Calculations on Ba6P2NS [P21/c] with HSE06 yield a theoretical band gap E_g of 0.0 eV.

Calculations on Cr2InS4 [Fd-3m] with r2SCAN yield a theoretical band gap E_g of 0.0 eV.

Calculations on URb2O2Se2 [C2/m] with r²SCAN+rVV10 yield a theoretical band gap E_g of 1.4 eV.

With r²SCAN+rVV10, we obtain for Y6SiAs2Te3 [C2/m] a theoretical band gap E_g of 0.0 eV.

Calculations on TaYON2 [Pnma] with HSE06 yield a theoretical band gap E_g of 2.1 eV. Experimentally, TaYON2 (alloy, Pnma) has a band gap of 2.1 eV (diffuse reflectance).

With r2SCAN, we obtain for Pu [P63/mmc] a theoretical band gap E_g of 0.0 eV. In the lab, Pu (phase not stated) shows a band gap of 0 eV (metallic, no gap).

With HSE06, we obtain for R-Nb2O5 a theoretical band gap E_g of 3.7 eV. Experiment gives Nb2O5 (amorphous) a band gap of 3.4 eV.

Calculations on C5H12N2O [C2/c] with HSE06 yield a theoretical band gap E_g of 6.1 eV.

With r²SCAN+U, we obtain for NpCs3Cl6 [C2/m] a theoretical band gap E_g of 2.8 eV.

Calculations on V3K2CsF12 [P-1] with HSE06 yield a theoretical band gap E_g of 3.3 eV.

With HSE06, we obtain for VTi4S8 [C2/m] a theoretical band gap E_g of 0.0 eV.

With HSE06, we obtain for alpha-AlF3 [R-3c] a theoretical band gap E_g of 10.5 eV. As measured, it has a band gap of 11.0 eV (approximate value).

Calculations on Hg2FrF7 [Cmmm] with HSE06 yield a theoretical band gap E_g of 0.0 eV.

With r2SCAN, we obtain for CuMg14Y [Amm2] a theoretical band gap E_g of 0.0 eV.

Calculations on anti-cotunnite SnMg2 with HSE06 yield a theoretical band gap E_g of 0.0 eV. Measurements on SnMg2 (antifluorite, Fm-3m) find a band gap of 0.21 eV (298 K).

With HSE06, we obtain for BaKSbO4 [I4mm] a theoretical band gap E_g of 3.8 eV.

Calculations on CsCoCl3·2H2O [Pcca] with HSE06 yield a theoretical band gap E_g of 4.7 eV.

With HSE06, we obtain for Bi3YO4Cl4 [Pmm2] a theoretical band gap E_g of 3.8 eV.

With r2SCAN, we obtain for InRh2Nb2Sb [I-42d] a theoretical band gap E_g of 0.5 eV.

Calculations on BiCuHfS4 [Imma] with HSE06 yield a theoretical band gap E_g of 1.2 eV.

Calculations on PdNiBi2O6 [P2_1/c] with HSE06 yield a theoretical band gap E_g of 1.8 eV.

Calculations on MoCdTlF6 [P-31c] with HSE06 yield a theoretical band gap E_g of 3.4 eV.

Calculations on HfSe3 [P2_1/m] with GW (G0W0@r²SCAN) yield a theoretical band gap E_g of 1.2 eV. Experimentally, it has an optical gap of 1.02 eV (ZrSe3 type, diffuse reflectance spectroscopy).

With r2SCAN, we obtain for Ga6B5O15F3 [P6_3/m] a theoretical band gap E_g of 5.4 eV.